formula  symmetry  case  functional  calculated direct band gap [eV]  experimental value
MgSn3O4  #25  -  PBE+D3(BJ)  1.838  -
BaHgO2 (11-20)  #166  6.3 Å film  PBE0@PBE  4.365  -
SrZnPF  P4/nmm  -  DFT-PBE  0.877  -
wurtzite lithium bromide (10-10)  #186  14.3 Å film  DFT-HSE06  6.125  bulk LiBr (NaCl structure, Fm-3m): band gap = 7.6 eV
berndtite (tin disulfide)  #164  sheet, 2 layers  r²SCAN+rVV10  2.062  bulk SnS2 (CdI2 type, P-3m1): smallest direct gap = 2.88 eV (single crystal, forbidden direct transitions, optical absorption)
silver nitrite (AgNO2)  #44  sheet, 3 layers  PBE+D3(BJ)  1.250  -
ordered Si0.5Sn0.5 (11-20)  #186  8.5 Å film, hydrogen-capped  DFT (LDA)  1.646  -
zirconia (ZrO2)  #62  -  PBE0@PBE  6.995  ZrO2 (monoclinic, P21/c): smallest direct gap = 5.3 eV (electron energy loss spectroscopy)
InGaAlAs3  #156  -  GLLB-SC  0.683  -
Y2Sc3AlN6  #12  -  DFT-PBE  1.097  -
zinc-blende gallium arsenide (110)  #216  6.0 Å film  PW91  0.916  bulk GaAs (zincblende, F-43m): band gap = 1.4 eV
SrMg2Bi2 (11-20)  #164  9.7 Å film  HSE06@PBE  1.173  -
Hg2ZnSTe2 (010)  #44  8.8 Å film  DFT-PBEsol  0.491  -
W3S4Se2  #8  sheet, 1 layer  DFT-HSE06  2.375  -
Sb2SSeTe  #160  -  DFT (LDA)  0.576  -
BeMgO2 (11-20)  #156  7.6 Å film  DFT-PBEsol  3.419  -
platinum disulfide (PtS2)  #164  sheet, 5 layers  HSEsol  1.500  -
Cd3SeTe2 (100)  #119  6.7 Å film  DFT-HSE06  2.185  -
silica (SiO2)  #33  (010)-oriented surface, 7.0 Å film  DFT-r2SCAN  4.270  bulk SiO2 (P42/mnm): optical gap = 8.75 eV (single crystal, 290 K, optical absorption threshold)
delafossite AgRhO2  R-3m  -  DFT-HSE06  2.456  -
K4ZnP2  R-3m  (11-20) surface, 14.2 Å film  DFT-HSE06  1.005  -
alpha-gallium nitride (10-10)  -  8.3 Å film  vdW-DF-cx  1.599  bulk GaN (2H, P63mc): band gap = 3.44 eV (direct)
delafossite copper indium oxide  -  -  PW91  0.615  -
InAlPAs (11-20)  #160  10.1 Å film  DFT-PBE  1.339  -